Simulation summary

We ran rev-vdW-DF2 on a sheet of ordered GeSe$_{0.5}$Te$_{0.5}$ (bilayer, 180° twist, Se on top of Te) and found that its lattice parameter a is 3.935 angstrom, its average distance from each atom to its closest neighbor is 2.689 angstrom, its geometric thickness (center to center of the outermost atoms) is 13.27 angstrom and its interlayer separation d (center to center) is 7.963 angstrom.
When a sheet of CaTlSCl (parallel bilayer, Tl-on-Ca stacking) is calculated with r2SCAN+rVV10, the lattice parameter a is 4.039 angstrom, the average distance from each atom to its closest neighbor is 2.805 angstrom, the geometric thickness (center to center of the outermost atoms) is 12.78 angstrom and the interlayer separation d (center to center) is 7.980 angstrom.
When a sheet of LaFI$_{2}$ (parallel bilayer, I-on-La stacking) is calculated with HSE06+D3, the lattice parameter a is 4.286 angstrom, the average distance from each atom to its closest neighbor is 2.899 angstrom, the geometric thickness (center to center of the outermost atoms) is 12.55 angstrom and the interlayer separation d (center to center) is 8.110 angstrom.
We ran r²SCAN on RhPt2 (I4/mmm) and found that its lattice parameter a is 2.757 angstrom, its lattice constant c is 11.70 angstrom, its density is 18.42 g/cm³, its average distance from each atom to its closest neighbor is 2.728 angstrom and its mean bond length at the Rh site for 12-fold coordination is 2.738 angstrom.
Experiment gives Ag2O3 (Fdd2) a = 10.49, b = 12.869, c = 3.664 Å (diffraction, on the paper's own axes) and a density of 7.084 g/cm³. We ran r²SCAN on silver sesquioxide (Fdd2, orthorhombic) and found that its lattice parameter a is 10.51 angstrom, its b-axis length is 12.92 angstrom, its lattice constant c is 3.681 angstrom, its density is 7.012 g/cm³, its average distance from each atom to its closest neighbor is 1.984 angstrom and its mean bond length at the Ag site for 4-fold coordination is 2.015 angstrom.
We ran r²SCAN on Sc2InAlN4 (Pm) and found that its lattice parameter a is 5.244 angstrom, its b-axis length is 3.435 angstrom, its lattice constant c is 6.015 angstrom, its density is 4.409 g/cm³, its average distance from each atom to its closest neighbor is 2.002 angstrom and its angle between the a and c axes of the conventional cell is 90.15 degrees.
In experiments on ReGaSi (P4/nmm), a = 3.194, c = 8.054 Å (primitive tetragonal, ordered MoSi2-related, single crystal, 300 K, single-crystal X-ray diffraction). We ran r²SCAN on ReGaSi (P4/nmm, tetragonal) and found that its lattice parameter a is 3.191 angstrom, its lattice constant c is 8.028 angstrom, its density is 11.54 g/cm³, its average distance from each atom to its closest neighbor is 2.567 angstrom and its mean bond length at the Ga site for 14-fold coordination is 2.831 angstrom.
When TaC (Fm-3m) is measured, a = 4.43 Å (fcc, pyrolytic deposit) and the density is 14.48 g/cm³ (theoretical (fully dense)). We ran r²SCAN on rock-salt TaC (Fm-3m) and found that its lattice parameter a is 4.462 angstrom, its density is 14.43 g/cm³, its average distance from each atom to its closest neighbor is 2.231 angstrom and its mean bond length at the Ta site for 6-fold coordination is 2.231 angstrom.
We ran HSE on MgAl$_{2}$Se$_{4}$ (I$\bar{4}$, tetragonal) and found that its lattice parameter a is 5.773 angstrom, its lattice constant c is 10.73 angstrom, its density is 3.660 g/cm³, its average distance from each atom to its closest neighbor is 2.422 angstrom and its mean bond length at the Se site for 3-fold coordination is 2.459 angstrom.
In the lab, PrTiGe (P4/nmm) shows a = 4.136, c = 7.913 Å (powder X-ray diffraction). We ran GGA-PBEsol on PrTiGe (P4/nmm, tetragonal) and found that its lattice parameter a is 4.032 angstrom, its lattice constant c is 7.769 angstrom, its density is 6.872 g/cm³, its average distance from each atom to its closest neighbor is 2.791 angstrom and its mean bond length at the Pr site for 13-fold coordination is 3.350 angstrom.
When SrInBi2 (P4/mmm) is calculated with r²SCAN, the lattice parameter a is 5.045 angstrom, the lattice constant c is 4.920 angstrom, the density is 8.225 g/cm³, the average distance from each atom to its closest neighbor is 3.524 angstrom and the mean bond length at the In site for 12-fold coordination is 3.538 angstrom.
When SnPbSb$_{2}$O$_{4}$Cl$_{2}$ (Amm2, orthorhombic) is calculated with r²SCAN, the lattice parameter a is 5.433 angstrom, the b-axis length is 5.546 angstrom, the lattice constant c is 12.39 angstrom, the density is 6.263 g/cm³, the average distance from each atom to its closest neighbor is 2.378 angstrom and the mean bond length at the Sb site for 4-fold coordination is 2.116 angstrom.
Experimentally, AgInSe2 (chalcopyrite, I-42d) has a density of 5.81 g/cm³ (X-ray). When AISe (R3m, rhombohedral) is calculated with r²SCAN, the lattice parameter a is 4.336 angstrom, the lattice constant c is 20.86 angstrom, the density is 5.582 g/cm³, the average distance from each atom to its closest neighbor is 2.582 angstrom and the mean bond length at the Se site for 4-fold coordination is 2.648 angstrom.
Experimentally, BaSi2 (P-3m1) has a = 4.065, c = 5.347 Å (polycrystal, powder XRD) and a density of 4.26 g/cm³ (high-pressure form, EuGe2 type). When EuGe2-type barium silicide is calculated with r²SCAN, the lattice parameter a is 4.053 angstrom, the lattice constant c is 5.376 angstrom, the density is 4.200 g/cm³, the average distance from each atom to its closest neighbor is 2.730 angstrom and the mean bond length at the Si site for 3-fold coordination is 2.439 angstrom.
When MnFe6Pt (Pmm2) is calculated with GGA-PBEsol, the lattice parameter a is 2.840 angstrom, the b-axis length is 4.088 angstrom, the lattice constant c is 8.071 angstrom, the density is 10.37 g/cm³, the average distance from each atom to its closest neighbor is 2.426 angstrom and the mean bond length at the Fe site for 8-fold coordination is 2.470 angstrom.
When RbBrF (I4/mmm) is calculated with HSE, the lattice parameter a is 4.087 angstrom, the lattice constant c is 19.83 angstrom, the density is 3.698 g/cm³, the average distance from each atom to its closest neighbor is 2.543 angstrom and the mean bond length at the Rb site for 5-fold coordination is 2.875 angstrom.